DFT results

| Crystal | Symmetry | Case | Theory | Remark | Result | experimental value |
|---|---|---|---|---|---|---|
| Fe1 O3 Pt1 | Cmmm | - | PBEsol+SOC | - | electronic density of states near the Fermi level (within about 0.2 eV) 0.603 states/eV per atom; largest local magnetic moment (spin contribution) 3.691 μ_B; maximum absolute site-resolved orbital moment m<sub>orb</sub> 0.116 μ_B | - |
| Ac1 Ba2 Cl2 La1 O4 | Amm2 | - | hybrid DFT (HSE06) | - | calculated E<sub>g</sub>^dir 4.542 eV | - |
| C<sub>10</sub>H<sub>12</sub>N<sub>2</sub>O<sub>8</sub>Te<sub>2</sub> | P-1 | - | MGGAC | - | m<sub>e</sub>* 2.04 mₑ | - |
| Ir2 Ni6 Pd1 Ru3 | Pmm2 | - | PET-OMat-S (machine-learned potential) | - | lowest zone-centre optic mode frequency (negative when imaginary) 82.00 cm⁻¹ | - |
| Bi2O2Se | I4/mmm | -1.6% uniaxial strain along [100] | DFT (r2SCAN) | - | hole conductivity effective mass (directional harmonic mean) 0.502 mₑ; E<sub>strained</sub> − E<sub>unstrained</sub> 2.030 meV per atom; tension-positive uniaxial stress -2.074 GPa | unstrained Bi2O2Se (I4/mmm): hole mass 0.3 m_e (single crystal, transverse, ARPES) |
| La2 O7 Si2 | P2<sub>1</sub> | - | hybrid DFT (HSE06) | - | calculated bandgap energy 5.14 eV | - |
| thoreaulite (Ta<sub>2</sub>SnO<sub>6</sub>) | - | P = 5 GPa | DFT (r2SCAN) | - | hole conductivity effective mass (directional harmonic mean) 1.105 mₑ | - |
| Cu2 Rh2 Ti1 W1 | Imm2 | - | DFT (PBEsol) | - | calculated bandgap energy 0.00 eV | - |
| Al2 N2 Nb1 V3 | P3m1 | - | PBEsol+DMFT | - | largest paramagnetic-state d-shell local moment at long times 0.357 μ_B; max. d-shell μ<sub>inst</sub> 1.889 μ_B; mass enhancement m*/m 1.336 | - |
| Al1 O1 | Imm2 | -3% equibiaxial strain in (010), other strain components zero | DFT (r2SCAN) | - | hole conductivity effective mass (directional harmonic mean) 1.153 mₑ; E<sub>strained</sub> − E<sub>unstrained</sub> 27.46 meV per atom; half-trace of the in-plane stress tensor (compression negative) -10.35 GPa | - |
| Co1 Ru3 V4 | P4/mmm | - | SevenNet-0 (machine-learned potential) | - | elastic tensor component C<sub>44</sub> 42.73 GPa; ν<sub>H</sub> 0.413; longitudinal sound velocity v<sub>l</sub> (polycrystalline) 5.454 km/s; S-wave velocity of the polycrystalline material 2.099 km/s; θ<sub>D</sub> from elastic constants 299.6 K | - |
| WMo8 | I4/mmm | - | EAM (force field) | without LO-TO splitting | maximum zone-center phonon frequency (no LO-TO splitting) 256 cm⁻¹ | - |
| Al1 Li1 Pd1 Sc1 | F-43m | lattice parameters set to ScNiLiAl values | BLYP | - | electronic density of states near the Fermi level (within about 0.2 eV) 0.880 states/eV per atom; ⟨v<sub>F</sub>⟩ 2.747 10⁵ m/s | - |
| Ga1 Hf4 Mo1 | P4/mcc | - | DFT (PBEsol) | without LO-TO splitting | maximum zone-center phonon frequency (no LO-TO splitting) 236 cm⁻¹ | - |
| AgGaCl3Br | P1 | - | DFT (PBEsol) | without LO-TO splitting | maximum zone-center phonon frequency (no LO-TO splitting) 351 cm⁻¹ | - |
| Hg2 Mg1 S3 | Cm | Cm ordered phase | SCAN+rVV10 | - | m<sub>e</sub>* 0.10 mₑ | - |
| Ge1 Hg3 S2 Se2 | Cmmm | - | DFT (r2SCAN) | - | R at 589 nm 40.73 %; refractive index at a wavelength of 589 nm 3.416; refractive index at a wavelength of 193 nm 1.040; extinction coefficient k at 193 nm 1.693 | - |
| Al3 Cr1 | I4/mmm | uniaxial strain ∥ [001]: +1% | DFT (r2SCAN) | not the ground state | net magnetization 0.65 μB per atom | - |
| Se1 Sn3 Te2 | I4/mmm | +1.5% uniaxial deformation along [001], cell otherwise fixed | WC | - | E<sub>strained</sub> − E<sub>unstrained</sub> 2.876 meV per atom; tension-positive uniaxial stress 1.956 GPa | - |
| Cr1 N4 V2 W1 | Cmmm | - | DFT-LDA | - | electronic density of states near the Fermi level (within about 0.2 eV) 0.875 states/eV per atom; degree of spin polarisation around E<sub>F</sub> 5.75 %; largest local magnetic moment (spin contribution) 2.121 μ_B | - |
| Mn1 W5 | Cmmm | - | SevenNet-l3i5 (machine-learned potential) | - | formation energy from the elements 0.06 eV/atom | - |
| Bi1 La2 Te2 Y1 | Imm2 | +2.4% uniaxial deformation along [001], cell otherwise fixed | DFT (PBEsol) | - | electronic density of states near the Fermi level (within about 0.2 eV) 0.571 states/eV per atom; E<sub>strained</sub> − E<sub>unstrained</sub> 5.473 meV per atom; tension-positive uniaxial stress 2.208 GPa | - |
| Bi2GeN2O2 | P-3m1 | - | DFT (PBEsol) | - | m<sub>e</sub>* 0.41 mₑ | - |
| Co1 Ni3 Si4 V4 | Pmm2 | P = 8 GPa | DFT (PBEsol) | - | electronic density of states near the Fermi level (within about 0.4 eV) 0.629 states/eV per atom | - |